DFT results

At the r2SCAN+rVV10 level, BaIr$_2$Ge$_2$ (No. 139) shows a cell volume per atom of 20.9 Å3/atom.
At the r2SCAN+rVV10 level, CaO2 (C2/c) shows an E$_{form}$ of -2.23 eV atom⁻¹. Measurements on CaO2 (I4/mmm) find a formation enthalpy of -659.4 kJ/mol, or -2.278 eV/atom (298 K).
According to r2SCAN+rVV10, the (1 1 1) face of Th$_2$BiSb$_3$ (No. 115) has an E$_{surf}$ of 0.91 J/m^2.
At the r2SCAN+D4 level, BSe (R-3m) shows a mass density of 4.57 g/cm^3.
At the r²SCAN level, Ba$_2$Sc$_2$Cu$_{13}$ (No. 164) shows a cell volume per atom of 19.7 Å3/atom.
According to r²SCAN, Cu2Te (P-3m1) has a total magnetic moment per atom of 0.00 Bohr magnetons per atom.
According to r²SCAN, the (2 1 1) face of LaPt (No. 221) has an electron work function of 2.71 eV.
According to r²SCAN, K2VO2(PO4) (P21/m) has an E$_{form}$ of -2.50 eV atom⁻¹.
At the r2SCAN+rVV10 level, the (3 3 1) face of Li$_3$P (No. 225) shows an E$_{surf}$ of 0.81 J/m^2.
At the PBEsol level, HfVCrGa$_4$ (No. 129) (compare: elements) shows a volume V from the PBE functional revised for solids (PBEsol) of 14.55 Å3/atom, a PBEsol formation energy of -0.306 eV atom⁻¹ and a largest atomic magnetic moment calculated with the PBEsol functional of 0.00 μ_B.
At the LDA level, Na$_3$POS$_3$ (No. 160) (compare: structure) shows a V$_{LDA}$ of 17.88 Å3/atom and a LDA formation energy of -1.301 eV atom⁻¹. Measurements on Na3POS3 (Cmc21) find a volume of 20.36 Å³/atom (diffraction).
According to PBEsol, Si: the Si(001) surface with 1 N, 2 O and 2 H added, structure 7cbcbe has a net change in energy since the start of -0.78 eV.